First-principles data

an optimally tuned hybrid gives magnesium thioaluminate (MgAl$_2$S$_4$) (I$\bar{4}$) a calculated band-gap energy of 5.49 eV. In experiments on MgAl2S4 (Pnma), the band gap is 4.33 eV (single crystal, 13 K, optical absorption). r²SCAN predicts that CeWC2 (Pnma) has a calculated band-gap energy of 0.00 eV. HSE gives BaAl$_2$Si$_2$ (Pnma) a calculated band-gap energy of 0.00 eV. r²SCANh gives Mg$_3$ZnS$_4$ (I$\bar{4}$2m) a calculated band-gap energy of 4.33 eV. HSE gives BiCl3 (P21/c) a calculated band-gap energy of 4.01 eV. r²SCAN+rVV10 gives NiIBr (I4/m) a calculated band-gap energy of 1.30 eV. GGA-PBE gives Th$_2$IrGa$_3$ (Pmma) (without spin polarization) a calculated band-gap energy of 0.00 eV. HSE gives LiYHfO$_4$ (I$\bar{4}$m2) a calculated band-gap energy of 5.35 eV. r²SCANh predicts that NaAlS$_2$ (I$\bar{4}$2d) has a calculated band-gap energy of 4.97 eV. HSE gives La$_2$SnS$_5$ (Pbam) a calculated band-gap energy of 0.60 eV. DD-r²SCANH gives lithium sodium sulfate (NaLiSO$_4$) (I$\bar{4}$) a calculated band-gap energy of 10.67 eV. r²SCAN gives FeNi$_6$Ge (Fm$\bar{3}$m) a calculated band-gap energy of 0.00 eV.